Simulation summary

HfWN2 (P-6m2), at 4 GPa
functional: GGA-PBEsol
average volume per atom: 10.5 Å3/atom

tetragonal Ti₂Ag (I4/mmm, #139), pressurized to 4.5 GPa
functional: EAM (force field)
average volume per atom: 17.2 Å3/atom

hexagonal Ta₅P₆ (P6₃/mcm, #193), +1.5% isotropic strain within the (101̄0) plane
functional: GGA-PBEsol
average volume per atom: 16.6 Å3/atom

orthorhombic NbWSi₄ (Amm2, #38)
functional: GGA-PBE
average volume per atom: 14.5 Å3/atom

rhombohedral Ba₃IrMn₂O₉ (R3m, #160), -4.5% isotropic strain within the (0001) plane
functional: MACE-MPA-0 (machine-learned potential)
average volume per atom: 13.4 Å3/atom

orthorhombic Sr₂Zr₂P₃Cl₃ (Amm2, #38), pressurized to 1 GPa
functional: PET-OMAD-S (machine-learned potential)
average volume per atom: 23.0 Å3/atom

InAlAsBi (Pm)
functional: GGA-PBE
average volume per atom: 31.1 Å3/atom

θ-Al2O3 (C2/m)
functional: rigid-ion Morse (force field)
average volume per atom: 8.9 Å3/atom
measured: volume = 9.37 Å³/atom (diffraction)